1. FeScF₆ (R3̄): r²SCAN+rVV10 magnetization M 0.62 Bohr magnetons per atom
2. AuNiO2 (P63/mmc): r2SCAN meta-GGA magnetization M 0.25 Bohr magnetons per atom
3. TiRhCoNi (Pmmm): SOGGA11 magnetization M 0.34 Bohr magnetons per atom
4. cubic spinel MgV₂O₄, (001)-plane biaxial strain: +2%: r2SCAN meta-GGA (remark: not the ground state) magnetization M 0.57 Bohr magnetons per atom
5. TiMnPb (P6₃/mmc): PBEsol+SOC (remark: doubtful) magnetization M 0.77 Bohr magnetons per atom
6. Sr2Co6Al3Ga (P-6m2): r2SCAN meta-GGA magnetization M 0.59 Bohr magnetons per atom
7. L21 GdCu₂In: r²SCAN+SOC magnetization M 1.79 Bohr magnetons per atom
8. cubic BaFeO₃ (Pm3̄m): WC magnetization M 0.70 Bohr magnetons per atom; vs measured: saturation moment per atom = 0.7 μB (cubic perovskite, powder, in a saturating field, magnetisation)
9. χ-WCo₃: r²SCAN+rVV10 magnetization M 0.43 Bohr magnetons per atom
10. L12 CoPt₃: r²SCAN+SOC magnetization M 0.80 Bohr magnetons per atom; vs measured: saturation moment per atom = 0.61 μB
11. MnNiPdO₆ (P312): LDA (VWN) magnetization M 0.33 Bohr magnetons per atom
12. NiCu (Pm3̄m): mTASK magnetization M 0.18 Bohr magnetons per atom
13. Cr₂GaC (C2/m): HSE06 hybrid DFT magnetization M 1.41 Bohr magnetons per atom
14. L10 IrMn, +5.4% shear, axes [110] and [001]: r²SCAN+SOC magnetization M 0.01 Bohr magnetons per atom
15. InGeCrF₆ (P3), -0.75% strain applied along the [112̄0] axis: r²SCAN+rVV10 magnetization M 0.33 Bohr magnetons per atom
16. Au₂MnGeS₄ (I4̄), cell parameters taken from Ag₂MnGeS₄: r²SCAN+rVV10 magnetization M 0.00 Bohr magnetons per atom
17. Cu8Co (I4/mmm): PBEsol+SOC magnetization M 0.12 Bohr magnetons per atom
18. WRu (Pm-3m), on the lattice of TiRu: v2-sregTM (remark: doubtful) magnetization M 0.44 Bohr magnetons per atom
19. Li3RhO4 (Cmmm), +2% biaxial strain in the (010) plane: HSE06 hybrid DFT magnetization M 0.00 Bohr magnetons per atom
20. FeSi-type MnSi: v2-sregTM magnetization M 0.50 Bohr magnetons per atom; vs measured: saturation moment per atom = 0.2 μB (cubic B20, single crystal, SQUID magnetometry)
21. MnAu₂Ga (Fm3̄m), +1.2% strain applied along the [110] axis: HSE06 hybrid DFT magnetization M 1.12 Bohr magnetons per atom
22. L12 Ni₃Fe: OFR2 magnetization M 1.23 Bohr magnetons per atom; vs measured: saturation moment per atom = 1.183 μB (magnetic induction)
23. OsAlO₄ (P2₁/c): DFT (PBEsol) magnetization M 0.10 Bohr magnetons per atom
24. Rb₂MnCl₄Br₂ (I4/mmm), cell parameters taken from K₂MnCl₄Br₂: RS-DDH magnetization M 0.33 Bohr magnetons per atom
25. inverse Heusler Mn₂FeGa (F4̄3m), (001)-plane biaxial strain: -3%: HSE12 magnetization M 2.91 Bohr magnetons per atom; vs measured: unstrained Mn2FeGa (tetragonal Heusler (D0_22-type), I4/mmm): saturation moment per atom = 0.1775 μB (5 K, magnetometry)
26. Co2Al2SiGe (Imma): DFT (PBEsol) magnetization M 0.12 Bohr magnetons per atom
27. HfMnPtRh (F4̄3m): OFR2 magnetization M 1.14 Bohr magnetons per atom
28. MnBeGeSiAs₄ (I4̄): WC magnetization M 0.61 Bohr magnetons per atom
29. CeAu2Al (Fm-3m): PBEsol+SOC magnetization M 0.09 Bohr magnetons per atom
30. CaRuO4 (I41/a): DFT (PBEsol) magnetization M 0.00 Bohr magnetons per atom
31. CrPdNi₄ (F4̄3m), cell parameters taken from WPdNi₄: DFT (PBEsol) magnetization M 0.27 Bohr magnetons per atom
32. GdVO₄ (P4/nbm), -2% strain applied along the [110] axis: MGGAC magnetization M 1.17 Bohr magnetons per atom